{"formula": "manganese aluminum boride MAB phase", "case": "[100] axis strained uniaxially by +1%", "observed": "Mn2AlB2 (Cmmm): a = 2.921, b = 11.071, c = 2.897 Å (single crystal, 296 K, single-crystal X-ray diffraction, on the paper's own axes)", "xc": "PBE", "a-axis length [angstrom]": 2.922, "b-axis lattice constant [angstrom]": 11.02, "unit-cell parameter c [angstrom]": 2.826, "crystal density [g/cc]": 5.784, "⟨dNN⟩ [angstrom]": 2.011, "shortest Al–neighbor distance in the first coordination shell [angstrom]": 2.274}